Formula & Space group & System & Theory & Remark & Result & experiment \\
\hline
cubic RbPbI3 & Pm-3m & - & PBEsol & - & stiffness matrix element C44 2.99 GPa; VRH Poisson's ratio 0.321; polycrystalline longitudinal sound velocity 2.389 km s⁻¹; speed of sound (shear waves, polycrystal) 1.227 km s⁻¹; θ$_{D}$ from elastic constants 112.3 K & - \\
SnGe$_{6}$C & P3m1, No. 156 & +1% uniaxial strain parallel to [0001] & MS2 & - & electronic density of states near the Fermi level (within about 0.2 eV) 0.050 states/eV per atom & - \\
MgCdZn$_{2}$O$_{4}$ & Cm, No. 8 & -1% equibiaxial strain in (001) & MACE-MPA-0 (machine-learned potential) & - & E$_{strain}$ 1.102 meV per atom; average of the two in-plane principal stresses (tension taken as positive) -1.333 GPa & - \\
chalcopyrite AgGaS$_{2}$ & I-42d, No. 122 & - & PBEsol & - & volume per atom 21.0 Å³ per atom & volume 21.15 Å³/atom (diffraction) \\
AlP & P63/mmc & - & optB88-vdW & - & volume per atom 26.2 Å³ per atom & - \\
Ga$_{2}$TeSe & P-3m1, No. 164 & - & r2SCAN+D3(BJ) & - & hole effective mass (harmonic mean over directions) 0.203 m0 & - \\
MgZnO$_{2}$ & Pmn2$_{1}$, No. 31 & - & rigid-ion Morse (force field) & - & volume per atom 11.8 Å³ per atom & - \\
Cd3HgS4 & Pm & - & PBE+D4 & - & calculated E$_{g}$^dir 0.648 eV & - \\
Ge$_{3}$Si$_{5}$ & P3m1, No. 156 & -0.5% equibiaxial strain in (0001) & HSE06 & - & calculated E$_{g}$^dir 1.357 eV & - \\
TaSe2 & P63/mmc & +0.75% biaxial strain in the (0001) plane & PBE+D3(BJ) & - & volume per atom 21.8 Å³ per atom & unstrained TaSe2 (P63/mmc): volume 21.58 Å³/atom (diffraction) \\
PtSe$_{2}$ & - & 2D sheet, +0.75% in-plane biaxial strain & GFN1-xTB (tight binding) & - & E$_{strain}$ 1.029 meV per atom; avg. in-plane σ$_{2D}$ (tension > 0) 0.532 N/m & - \\
Hf$_{2}$PbSiO$_{8}$ & I-4m2, No. 119 & - & PBEsol & - & min. optical phonon freq. at Γ (imag. as negative) -80.99 cm⁻¹; mean electronic dielectric constant ε$_{∞}$ 4.899; long-wavelength index of refraction (isotropic average) 2.213; Δn (n$_{e}$ − n$_{o}$) 0.238 & - \\
Ni3TlTe3 & P63/m & - & WC & - & electronic density of states near the Fermi level (within about 0.4 eV) 0.843 states/eV per atom & - \\
Sn$_{4}$Ge$_{4}$SeTe$_{7}$ & Cm, No. 8 & -1.5% equibiaxial strain in (100) & r²SCAN & - & a 30.73 Å; b-axis lattice constant 4.243 Å; unit cell dimension c 7.392 Å; volumetric mass density 6.005 g/cm³; nearest-neighbor distance averaged over all atoms 2.819 Å; shortest Se–neighbor distance in the first coordination shell 2.574 Å & - \\
NbRuNiSi$_{2}$ & I-4m2, No. 119 & lattice fixed to that of ZrRuNiSi$_{2}$ & SCAN & - & calculated band gap E$_{g}$ 0.00 eV & - \\
Sb$_{2}$Te$_{3}$ & R-3m, No. 166 & -1.5% biaxial (0001) strain at constant perpendicular cell length & CHGNet 0.3.0+D3(BJ) (machine-learned potential) & - & min. optical phonon freq. at Γ (imag. as negative) 17.91 cm⁻¹ & - \\
TaNb$_{5}$C$_{6}$ & R32, No. 155 & under an applied pressure of 3 GPa & rSCAN & - & electronic density of states near the Fermi level (within about 0.4 eV) 0.712 states/eV per atom & - \\
B2 MnNi & Pm-3m, No. 221 & lattice fixed to that of MnZn & PBEsol & - & bulk modulus K 119 GPa & - \\
CoPd$_{3}$ & P6$_{3}$/mmc, No. 194 & - & PET-OMat-S (machine-learned potential) & - & volume per atom 14.4 Å³ per atom & - \\
CaF2-type CoSi$_{2}$ & - & - & rSCAN & without LO-TO splitting & ω$_{max}$(Γ) 348 cm⁻¹ & - \\
h-BN & P63/mmc & -0.5% biaxial strain in the (0001) plane & LDA (VWN) & - & calculated band gap E$_{g}$ 3.41 eV & unstrained BN (h-BN, P63/mmc): band gap 6.1 eV \\
Pd$_{4}$SiGe$_{3}$ & Pm, No. 6 & - & PET-OMat-S (machine-learned potential) & - & modulus of rigidity (Hill average) 43.80 GPa; polycrystalline Young's modulus (Hill) 117.8 GPa; VRH Poisson's ratio 0.345; polycrystalline longitudinal sound velocity 4.642 km s⁻¹; speed of sound (shear waves, polycrystal) 2.259 km s⁻¹; θ$_{D}$ from elastic constants 298.4 K & - \\
Pt$_{3}$Se$_{4}$Te$_{2}$ & P-3m1, No. 164 & +1.5% equibiaxial strain in (0001) & PBE+D3(BJ) & - & volume per atom 21.4 Å³ per atom & - \\
GeS & Cmcm, No. 63 & - & PBE & doubtful: it includes the strain energy of another functional's geometry & E$_{form}$ -0.23 eV atom⁻¹ & GeS (Pnma): formation enthalpy -69 kJ/mol (298 K) \\
LiZnPO4 & I-4 & -1% uniaxial strain along [001] & PBEsol & - & hole effective mass (harmonic mean over directions) 2.763 m0; E$_{strain}$ 0.174 meV per atom; uniaxial normal stress (compression negative) -0.368 GPa & - \\
tetragonal BaNi$_{2}$As$_{2}$ & I4/mmm, No. 139 & +2.25% biaxial (001) strain at constant perpendicular cell length & LDA & - & D(E$_{F}$) 0.734 states/eV per atom; E$_{strain}$ 11.80 meV per atom; average of the two in-plane principal stresses (tension taken as positive) 4.237 GPa & - \\
ZrPCl & P3m1, No. 156 & +1.2% equibiaxial strain in (0001) & PBE+D3(BJ) & without LO-TO splitting & ω$_{max}$(Γ) 349 cm⁻¹ & - \\
MgZnSi$_{2}$O$_{6}$ & Cm, No. 8 & - & PBE & doubtful: it includes the strain energy of another functional's geometry & E$_{form}$ -2.23 eV atom⁻¹ & - \\
GeSi$_{2}$ & I-4m2, No. 119 & -2% uniaxial strain parallel to [001] & PBE & - & a 3.951 Å; unit cell dimension c 16.30 Å; volumetric mass density 3.362 g/cm³; nearest-neighbor distance averaged over all atoms 2.391 Å; shortest Si–neighbor distance in the first coordination shell 2.374 Å; distance from Si to its farthest first-shell neighbor 2.411 Å & - \\
cubic BaZrO$_{3}$ & Pm-3m, No. 221 & - & PBEsol & - & average electron effective mass 0.47 m0 & - \\
CrFe$_{2}$Al & Fm-3m, No. 225 & - & PBE & - & magnetic moment per atom 0.24 μ_B/atom & saturation moment per atom 0.3952 μB (2 K, SQUID) \\
ScGe$_{2}$SbS$_{5}$ & P3m1, No. 156 & - & vdW-DF & - & hole effective mass (harmonic mean over directions) 1.350 m0 & - \\